Simulation summary

In the lab, Sr2NiWO6 (I4/m) shows a volume of 12.22 Å³/atom (diffraction). CHGNet 0.3.0 (machine-learned potential) gives double perovskite Sr2NiWO6 in I4/m a cell volume per atom of 12.8 A^3/atom.
SevenNet-0 (machine-learned potential) gives a sheet of PbFI (uniaxial strain of +2% in the sheet plane, transverse to the shortest primitive vector, no Poisson relaxation) a strain-induced change in total energy of 1.373 meV per atom and a 2D uniaxial stress σ (positive in tension) of 0.708 N/m.
PBEsol gives Hg3Zn3Se4Te2 in Cm ((100) plane strained biaxially by -1.6%) a strain-induced change in total energy of 3.214 meV per atom and a mean in-plane stress σ∥ (positive = tensile) of -1.134 GPa.
HSE06 gives Ca6W2N6O in R-3 (external pressure of 3 GPa) a calculated direct band gap of 2.447 eV and an optical transition energy (median) of 6.348 eV.
HSE06 predicts that Hf2MoC2N in Imm2 has a formation energy of -0.89 eV/atom.
PBEsol predicts that BaAg2SiS3Se in Cmm2 has an electron band mass of 0.21 m0.
r2SCAN+D3(BJ)-ATM gives C3H6Cl6Si3 in P-1 (external pressure of 2 GPa) (remark: doubtful) an electron band mass of 1.99 m0.
LDA (VWN) gives Sc5IrIn4 in P4/mmm ((001) plane strained biaxially by -0.5%) a N(E) within ~0.2 eV of EF of 0.892 states/eV per atom.
r²SCAN gives Mg2MoO5 in Cmcm (at 10 GPa) an electron band mass of 1.30 m0.
PBEsol predicts that monoclinic ScOF in P21/c ((001) plane strained biaxially by +1%) (remark: doubtful) has a reciprocal of the direction-averaged inverse hole effective mass of 1.595 m0.
r2SCAN+rVV10 gives VNi2Zn3 in P4/mmm (lattice parameters set to NbNi2Zn3 values) a N(E) within ~0.2 eV of EF of 0.578 states/eV per atom.
MACE-MPA-0 (machine-learned potential) gives LuRhIn5 in P4/mmm a formation energy of -0.38 eV/atom.
r2SCAN+rVV10 predicts that Nb9AsO25 in P4/n (-1.5% strain applied along the [110] axis) has a cell volume per atom of 13.3 A^3/atom.
r²SCAN gives Ba2Ag4Sn3Pb in P-4m2 a N(E) within ~0.2 eV of EF of 0.469 states/eV per atom.
Experiment gives unstrained V2O3 (R-3c) an ordered moment of 1.2 μB (for V). r²SCAN predicts that karelianite (V2O3) (+2% strain applied along the [11-20] axis) has a N(E) within ~0.2 eV of EF of 0.499 states/eV per atom, a spin polarisation near the Fermi level of 100 %, a maximum spin magnetic moment on a single atom of 1.906 μ_B, a strain-induced change in total energy of 0.804 meV per atom and a uniaxial stress (tension positive) of 2.167 GPa.
HSE06 predicts that CaLaYCu6 in P6/mmm (remark: doubtful: it includes the strain energy of another functional's geometry) has a formation energy of -0.14 eV/atom.
MACE-MPA-0 (machine-learned potential) gives BiSc3O6 in R-3 a minimum optical phonon frequency ω_min at the Γ point (imaginary modes negative) of 83.43 1/cm.
WC gives Mg6SiGe3 in Imma a N(E) within ~0.4 eV of EF of 0.298 states/eV per atom.
r²SCAN gives RuGe2 in I4/mcm a mass per unit volume of 8.789 g cm⁻³, a mean nearest-neighbor separation of 2.547 Å, a lattice parameter a of 5.797 Å, a lattice constant c of 5.539 Å and an average nearest-neighbor distance at the 15-coordinate Ge site of 2.992 Å.
HSE06+D3 gives C14H14Cl2N2O4Pt in C2/c (external pressure of 1.5 GPa) a distance from N to its farthest first-shell neighbor of 1.340 Å and a relative change in volume ΔV/V0 of -8.268 %.
r²SCAN predicts that B7N3P3As in Imm2 has a formation energy of -0.28 eV/atom.
HSE06 gives NbCo3NiAg in R3m (external pressure of 4 GPa) a N(E) within ~0.2 eV of EF of 0.433 states/eV per atom, a spin polarisation near the Fermi level of -32.83 % and a maximum spin magnetic moment on a single atom of 2.037 μ_B.
PBEsol predicts that ordered Sc0.5Ga0.5N in Cm has a reciprocal of the direction-averaged inverse hole effective mass of 0.337 m0.
AM05 gives TaNi7 in I4/mmm (lattice parameters set to TaPd7 values) a N(E) within ~0.2 eV of EF of 1.531 states/eV per atom, a spin polarisation near the Fermi level of -47.36 % and a maximum spin magnetic moment on a single atom of 0.557 μ_B.